First-principles data

We ran DFT-r2SCAN on tetragonal BaPt2Al2 (#129) and found that its magnetic moment is 0.00 μB/atom. When rhombohedral LiBiSe2 (#166) is calculated with r²SCAN+rVV10, the lowest optical vibration is 58 cm⁻¹ and the highest vibration at Γ, with the longitudinal shift is 300 cm⁻¹. We ran DFT-r2SCAN on Ti5Tc2C4 (I4/mmm) and found that its volume is 11.6 Å³/atom. When rhombohedral MgIn2Se2S2 (#166) is calculated with r²SCAN+rVV10, the mean hole mass within the layers is 1.88 mₑ. When trigonal Li3RhAl2 (#164) is calculated with DFT-r2SCAN, the density is 3.40 g/cm³, the energy above competing phases is 38 meV/atom, the cohesive energy is 3.35 eV/atom and the states at Fermi level is 0.41 per eV per atom. Experiment gives Li2B4O7 (I41cd) a highest zone-centre phonon of 1428 cm⁻¹ (Raman scattering). When tetragonal LB4 (#110) is calculated with DFT-r2SCAN (remark: without LO-TO splitting), the highest zone-center phonon is 1506 cm-1. When LaY6Ni (P-3m1) is calculated with DFT-r2SCAN, the largest atomic moment is 0.28 μB, the magnetisation is 0.00 T, the size of the spin polarisation at Fermi level is 0.0 % and the lead of parallel spins over the best other order is -40 meV per magnetic atom. We ran DFT-r2SCAN on tetragonal TiNb2Au2 (#107) and found that its volume is 17.4 Å³/atom.